How well do first-principles methods describe YCuSn (P63mc)?

Lattice constant c: expt.: 7.274 Å (powder and single-crystal XRD) | calculated: DFT-PBEsol 7.185 Å; DFT-r2SCAN 7.319 Å
Lattice constant a: expt.: 4.513 Å (powder and single-crystal XRD) | calculated: DFT-r2SCAN 4.512 Å; DFT-PBEsol 4.478 Å